DFT results

We ran DFT (r2SCAN) on the (100) TaCo4Be3 surface in P4/mmm (spin-restricted) and found that its surface energy γ is 2.93 J m⁻².

We ran DFT (r2SCAN) on FeZn6 in Fm-3m and found that its maximum local moment m_max is 2.32 μB, its saturation magnetization is 0.00 T, its absolute spin polarisation at the Fermi level is 0.00 % and its FM stabilisation energy against the most favourable competing order is -10 meV per magnetic atom.

When the (102) Zn3MnS4 surface in I-42m is calculated with DFT (r2SCAN), the surface energy γ is 0.56 J m⁻².

We ran DFT (r2SCAN) on Gd3(BO3)S3 in P-1 (remark: the magnetic order is undecided) and found that its maximum local moment m_max is 6.92 μB, its saturation magnetization is 0.00 T and its FM stabilisation energy against the most favourable competing order is -2 meV per magnetic atom.

We ran hybrid DFT (HSE06) on strontium nickel tungstate in P21/c and found that its calculated direct band gap is 4.38 eV. In experiments on Sr2NiWO6 (I4/m), the band gap is 3.3 eV (powder, UV-vis diffuse reflectance).

We ran DFT (r2SCAN) on Zr4Ti3 in P-6 and found that its formation energy is 0.04 eV atom⁻¹.

When the (10-13) TaOs3 surface in P63/mmc is calculated with DFT (r2SCAN), the surface energy γ is 2.96 J m⁻².

When chalcopyrite silver aluminium selenide is calculated with DFT (r2SCAN), the B_0 is 59 GPa.

When SrBi2W4O16 in C2/c is calculated with r²SCAN+rVV10, the formation energy is -2.28 eV atom⁻¹.

We ran DFT (r2SCAN) on Cu2AlS3 in Cc and found that its B_0 is 87 GPa.

We ran r²SCAN+rVV10 on K2NaInAs2 in Ibam and found that its B_0 is 25 GPa.

We ran r²SCAN+DMFT at 600 K with a fixed double counting, paramagnetic on TiPtSi in Pnma and found that its band gap of the paramagnetic state from DMFT is 0.0 eV, its DMFT mass renormalization is 1.20, its γ_DMFT per f.u. is 1.1 mJ/(mol K²), its largest DMFT instantaneous local moment m_inst along the spin quantisation axis is 1.61 μB and its largest long-lived local moment along one axis in paramagnetic DMFT is 0.10 μB.